AsNbO₆Sn in P312; SOGGA (remark: without LO-TO splitting); ω_max(Γ) 744 cm-1
O₄WY in Cmmm, (001)-plane biaxial strain: -1%; HSE06; calculated VBM–CBM gap 0.00 eV
Cu₇Ge in Fm-3m; HSE06; density of electronic states g(E) within roughly 0.2 eV on either side of the Fermi level 0.234 states/eV per atom; isotropic shear modulus μ (Hill approximation) 53.95 GPa; E_Hill 141.9 GPa; c11 164.9 GPa; c12 109.5 GPa; c44 84.09 GPa
As₃Ge₂Mg₂P in C2; PBEsol; atomic volume 23.9 Å³ per atom
Al₂As₂BiIn in P3m1; PBEsol; heat of formation -0.15 eV atom⁻¹
MgScCu2 in Fm-3m; SevenNet-l3i5 (machine-learned potential); isotropic shear modulus μ (Hill approximation) 31.43 GPa; E_Hill 85.11 GPa; c11 133.7 GPa; c12 78.71 GPa; c44 34.39 GPa; ν (Hill average) 0.354
AlInLa₂O₆ in R-3; PBEsol; average electron effective mass 0.70 mₑ
fluorite-type Ga₂Pt in Fm-3m, +2% [001] uniaxial strain; SevenNet-0 (machine-learned potential); atomic volume 18.0 Å³ per atom; vs lab value: unstrained Ga2Pt (Fm-3m): volume = 17.21 Å³/atom (diffraction)
AlTe in Fm-3m; HISS; density of electronic states g(E) within roughly 0.4 eV on either side of the Fermi level 0.336 states/eV per atom
Mn₃Ni₂ in P4/mmm; PBEsol (remark: doubtful); magnetic moment 1.84 μB/atom
Br₂Cl₂KRbTl₂ in P2/m; LDA; transverse wave speed cT in a polycrystalline solid 1.373 km s⁻¹; Debye temperature from elastic wave velocities 143.2 K
Al₂PbS₄ in I422; PBEsol; mh* (harmonic average over directions) 1.035 mₑ; isotropic shear modulus μ (Hill approximation) 24.65 GPa; E_Hill 62.37 GPa; c11 64.18 GPa; c12 30.07 GPa
CsBiSTe in R3m; GAM; heat of formation -0.58 eV atom⁻¹
AlLa₂Y in I-4m2; r²SCAN; ρλ product along [001] 14.37 10⁻¹⁶ Ω m²
Cu₂Ir in Immm; r²SCAN; density of electronic states g(E) within roughly 0.2 eV on either side of the Fermi level 0.610 states/eV per atom; mean Fermi velocity ⟨vF⟩ 5.138 10⁵ m/s; direction-averaged Drude plasma frequency 6.296 eV; product of resistivity and electron mean free path, averaged over directions 7.785 10⁻¹⁶ Ω m²
AgCdCuSe₄Si in I-4, +1.2% [110] uniaxial strain; SevenNet-0 (machine-learned potential); strain energy per atom 0.459 meV atom⁻¹; σ_uniaxial (tensile > 0) 0.493 GPa
CdGa₂Zr in P4/mmm; HSE06; density of electronic states g(E) within roughly 0.2 eV on either side of the Fermi level 0.260 states/eV per atom; mean Fermi velocity ⟨vF⟩ 8.187 10⁵ m/s; isotropic shear modulus μ (Hill approximation) 55.66 GPa; E_Hill 140.8 GPa; c11 168.3 GPa; c12 65.51 GPa
MgCoNi2C in P4/mmm; r²SCAN; density of electronic states g(E) within roughly 0.2 eV on either side of the Fermi level 0.634 states/eV per atom; isotropic shear modulus μ (Hill approximation) 89.32 GPa; E_Hill 232.9 GPa; c11 340.0 GPa; c12 121.8 GPa; c13 109.6 GPa
AgCu₃Ir in Cm, (001)-plane biaxial strain: +1.2%; HSE06; density of electronic states g(E) within roughly 0.2 eV on either side of the Fermi level 0.377 states/eV per atom; strain energy per atom 3.980 meV atom⁻¹; avg. in-plane stress (+ = tension) 3.796 GPa
AuCuY₂ in Fm-3m; LDA; heat of formation -0.59 eV atom⁻¹
Ta2Pd in P4/nmm; rev-vdW-DF2 (remark: doubtful: it includes the strain energy of another functional's geometry); heat of formation -0.27 eV atom⁻¹
AsCa₂NaO in P4/mmm; mBJ; mh* (harmonic average over directions) 0.312 mₑ
FeNi3Al4 in P4/mmm; PBEsol; minimum optical phonon frequency ω_min at the Γ point (imaginary modes negative) 123.9 cm-1
zinc-blende BP in F-43m, +1% uniaxial strain along [110]; PBEsol; minimum optical phonon frequency ω_min at the Γ point (imaginary modes negative) 797.9 cm-1; average high-frequency dielectric constant 9.343; zero-frequency electronic refractive index (directional average) 3.057; vs lab value: unstrained BP (F-43m): refractive index = 3.34 (at 458 nm, 298 K, Brewster angle); unstrained BP (zincblende, F-43m): electronic permittivity = 8.6
hafnium zirconate in Pmmn, +0.75% [010]/[100] shear strain; HSE06; calculated VBM–CBM gap 5.90 eV
AlB₂N₃ in P6₃mc, (0001)-plane biaxial strain: -1.5%, cell clamped out of plane; MVS; calculated VBM–CBM gap 4.36 eV
GePb5C2 in P3m1; AM05; density of electronic states g(E) within roughly 0.2 eV on either side of the Fermi level 0.318 states/eV per atom
L12 TaRh3 in Pm-3m, +2.4% uniaxial strain along [001]; HISS+SOC; calculated VBM–CBM gap 0.00 eV
GaNiRu₂ in P4/mmm; PET-OMat-S (machine-learned potential); heat of formation -0.02 eV atom⁻¹
AlCLuO in R-3m; r²SCAN; heat of formation -1.92 eV atom⁻¹
MgCdSe2 in P-4m2, -0.75% biaxial strain in the (100) plane; r²SCAN+D4; calculated VBM–CBM gap 1.92 eV
Al₅AsSb₄ in Imm2; r²SCAN; mh* (harmonic average over directions) 0.312 mₑ